DFT results

AlGa2Li3S6 (C2/m, #12) by DFT (PBEsol) (remark: doubtful) => hole effective mass (harmonic mean over directions) 0.576 m₀
3R-MoS2 by LDA (VWN) => hole effective mass (harmonic mean over directions) 0.676 m₀ [measured: MoS2 (2H, P63/mmc): hole mass 0.8 m_e (in the basal plane, 20 K, ARPES)]